First-principles data

At the DFT-r2SCAN level, NbCr4N (space group P4/nmm) shows a formation energy from the elements of -0.40 eV per atom.
According to DFT-PBEsol, CaZr20Nb6N27 (space group Fm-3m) has a K_0 of 277 GPa.
At the an estimate of Ce³⁺'s light (PBEsol ΔSCF and a learned potential's force constants, scaled to measurement) level, GdBS3 (space group Pna21) shows an est. Ce(III) 5d-to-4f transition energy in emission of 2.73 eV.
According to r²SCAN+U, Mg3VO4 (space group P2/c) has a K_0 of 171 GPa.
According to DFT-r2SCAN, Ag3TiCl6 (space group P-31c) has a maximum local magnetic moment of 0.83 μB and a spontaneous magnetization of 0.00 T.
At the DFT-HSE06 level, CsBiTe2 (space group R-3m) shows a calculated energy band gap of 1.59 eV.
At the DFT-r2SCAN level, Ho2ZrRu2Si3 (space group Cmcm) shows a shear modulus μ of 74 GPa and a Young modulus of 187 GPa.
According to DFT-HSE06, SrLa2Sc2Al2SiO12 (space group I41/acd) has a magnetic moment per atom of 0.00 Bohr magnetons per atom.